DFT (PBEsol) run on wurtzite ZnO (P6_3mc), (10-10) face, 8.4 Å slab finished: VBM depth below vacuum = 5.9 eV; vs experimental value: ionisation energy 7.82 eV ((10-10) face)